{"compound": "PtAg", "space_group": "R-3m", "system": "on the lattice of PtCu", "method": "r²SCAN", "density of states within about 0.2 eV of the Fermi level [states/eV per atom]": 0.333, "mean Fermi velocity [10⁵ m/s]": 9.282}
{"compound": "AlB2-type ScB2", "method": "PBEsol", "remark": "without LO-TO splitting", "highest zone-center phonon [cm⁻¹]": 768}
{"compound": "AlBP2", "space_group": "P3m1, No. 156", "system": "under biaxial strain of +0.5% in the (11-20) plane", "method": "PET-OMat-S (machine-learned potential)", "energy relative to the unstrained cell [meV/atom]": 0.653, "mean in-plane stress, positive in tension [GPa]": 1.301}
{"compound": "rock-salt YS", "space_group": "Fm-3m, No. 225", "system": "uniaxial [110] strain of +2%", "method": "PBEsol", "remark": "without LO-TO splitting", "highest zone-center phonon [cm⁻¹]": 300}
{"compound": "ordered Ta0.75Nb0.25C", "space_group": "Pm-3m, No. 221", "method": "PBEsol", "bulk modulus [GPa]": 340}
{"compound": "rock-salt CaS", "space_group": "Fm-3m, No. 225", "system": "under biaxial strain of -1.5% in the (001) plane", "method": "PBEsol", "Poisson's ratio (Hill average)": 0.233, "longitudinal speed of sound in a polycrystal [km/s]": 6.808, "transverse speed of sound in a polycrystal [km/s]": 4.017, "elastic Debye temperature [K]": 474.6}
{"compound": "hcp Cd", "space_group": "P6_3/mmc, No. 194", "system": "+1.6% [0001] uniaxial strain, lateral dimensions fixed", "method": "PBEsol", "remark": "doubtful; without LO-TO splitting", "highest zone-center phonon [cm⁻¹]": 87}
{"compound": "Ba2NH", "space_group": "R-3m, No. 166", "system": "under biaxial strain of +0.5% in the (0001) plane", "method": "PET-OMat-S (machine-learned potential)", "volume [Å³ per atom]": 24.9, "observed": "unstrained Ba2NH (R-3m): volume 23.97 Å³/atom (293 K, diffraction)"}
{"compound": "LaPd2Ge2", "space_group": "I4/mmm, No. 139", "method": "r²SCAN", "formation energy [eV per atom]": -0.89}
{"compound": "C54 TiSi2", "space_group": "Fddd, No. 70", "system": "under biaxial strain of +2% in the (001) plane", "method": "BLYP", "volume [Å³ per atom]": 15.5, "observed": "unstrained TiSi2 (Fddd): volume 14.14 Å³/atom (diffraction)"}
{"compound": "CsNbF6", "space_group": "R-3, No. 148", "method": "PBEsol", "bulk modulus [GPa]": 10}
{"compound": "LaAuGe", "space_group": "P6_3mc, No. 186", "system": "under biaxial strain of -1.5% in the (0001) plane", "method": "LDA", "energy relative to the unstrained cell [meV/atom]": 5.528, "mean in-plane stress, positive in tension [GPa]": -2.503}